Within DFT-PBEsol, Cd₂Zn₃S₂Se₃ in R3m is found to have a lowest q = 0 optical phonon frequency ν_opt (minus sign if imaginary) of 29.52 1/cm.

Within DFT-HSE06, the cadmium zinc telluride Cd₂Zn₅Te₇ in R3m is found to have a theoretical min. direct gap of 1.807 eV.

Within DFT-r2SCAN, the cesium lithium indium chloride Cs₂LiInCl₆ in P3̄m1 (+1.5% uniaxial strain along [1-100]) (remark: without LO-TO splitting) is found to have an ω_max(Γ) of 342 1/cm. Experimentally, unstrained Cs2LiInCl6 (R-3m) has a highest zone-centre phonon of 321 cm⁻¹ (powder, Raman).

the magnesium copper tin telluride MgCu₂SnTe₄ in I4̄2m was studied in PET-OMAD-S (machine-learned potential), where its formation energy equals -0.26 eV/atom.